Computed values

With DFT (PBEsol), we obtain for rhombohedral Mo3 W4 in R-3m (-2.4% biaxial strain parallel to (0001)) a volume of 15.2 Å³ per atom.
Calculations on K2TaBr6 in Fm-3m (+1.2% uniaxial strain along [110]) with MACE-MPA-0 (machine-learned potential) yield a volume of 34.5 Å³ per atom.
With DFT (PBEsol), we obtain for trigonal C1 Ge6 Si1 in P3m1 a volume of 19.6 Å³ per atom.
With DFT (r2SCAN), we obtain for rhombohedral C1 Ge7 Si6 in R3m (at p = 12 GPa) a volume of 17.9 Å³ per atom.
Calculations on tetragonal As1 B1 Nb1 O1 in P4/nmm with SCAN+rVV10 yield a volume of 12.7 Å³ per atom.
Calculations on triclinic CH₃F₂NOS in P-1 (-1% biaxial strain parallel to (100)) with HSE06+D3 yield a volume of 11.3 Å³ per atom.
With DFT (PBEsol), we obtain for trigonal Li1 Na1 S4 V2 in P-3m1 a volume of 15.0 Å³ per atom.
In experiments on unstrained Nb4 O5 (P42/nmc), the volume is 11.83 Å³/atom (diffraction). With DFT (r2SCAN), we obtain for tetragonal Nb4 O5 in P4₂/nmc (+1.2% biaxial strain parallel to (100)) a volume of 12.0 Å³ per atom.
Calculations on tetragonal Ag1 As2 Ga3 Te2 in P-4m2 with DFT (r2SCAN) yield a volume of 26.5 Å³ per atom.
With DFT (PBEsol), we obtain for trigonal Cr1 Cs2 H6 Li1 in P-3m1 (ferromagnetic configuration) a volume of 16.3 Å³ per atom.
With DFT-LDA, we obtain for rhombohedral Cd1 I3 Na1 in R-3 a volume of 33.6 Å³ per atom.
With vdW-DF-C09, we obtain for hexagonal Al3 Ga1 Pd2 Sc3 in P-6 a volume of 17.5 Å³ per atom.